At the MACE-MPA-0 (machine-learned potential) level, tetragonal Pd7Co in I4/mmm (remark: not the ground state) shows a GH of 59.05 GPa, an E_Hill of 156.9 GPa, a highest Γ-point phonon frequency of the simulation cell of 224.2 1/cm, a Poisson's ratio (Hill) of 0.328, a longitudinal sound velocity vl (polycrystalline) of 4.564 km s⁻¹ and a speed of sound (shear waves, polycrystal) of 2.308 km s⁻¹.
According to OFR2, KCl2 in Fm-3m has an average DOS within approximately ±0.2 eV of the Fermi level of 2.437 states/eV per atom and an average Fermi velocity of 1.712 10⁵ m/s.
According to BEEF-vdW, ReCl6 in P-31m has an average volume per atom of 28.5 A^3/atom.
According to MACE-MPA-0 (machine-learned potential), trigonal Lu2Pt3PdGa2 in P3m1 has a bulk modulus K of 123 GPa.
According to DFT (r2SCAN), tetragonal TaNb6 in I4/mmm (biaxial ε∥ = +2.4%, (001) plane) has a theoretical VBM–CBM gap of 0.00 eV.
At the DFT (r2SCAN) level, monoclinic Y4SiO8 in C2/m (pressure: 1.5 GPa) (remark: doubtful) shows a direction-averaged hole mass mh (harmonic mean) of 4.200 m0.
At the hybrid DFT (HSE06) level, tetragonal Cs2InF5 in P4/mmm (biaxial ε∥ = -1.5%, (001) plane) shows a theoretical minimum direct energy gap of 7.055 eV.
According to TASK, rhombohedral C6H18Cr2N12 in R-3 has a largest on-site spin moment of 3.186 μ_B.
At the DSH level, cubic cesium silver bismuth chloride (biaxial ε∥ = -2.25%, (001) plane) shows a theoretical VBM–CBM gap of 3.85 eV. Experimentally, Cs2AgBiCl6 (Fm-3m) has an optical gap of 2.5 eV (from a Tauc plot for an indirect gap, at an unstated temperature, by diffuse reflectance, on a single crystal).
According to hybrid DFT (HSE06), CuSi2 in Fm-3m (remark: doubtful: it includes the strain energy of another functional's geometry) has a formation energy of 0.32 eV/atom.
At the PBEsol+D3 level, rhombohedral CsRb2Au3Sb2 in R-3m shows a formation energy of -0.34 eV/atom.
According to DFT (PBEsol), orthorhombic In7P3As3Sb in Imm2 has a GH of 26.93 GPa, an E_Hill of 69.87 GPa, a Poisson's ratio (Hill) of 0.297, an empirical Vickers hardness estimate of 4.066 GPa, a longitudinal sound velocity vl (polycrystalline) of 4.198 km s⁻¹ and a speed of sound (shear waves, polycrystal) of 2.254 km s⁻¹.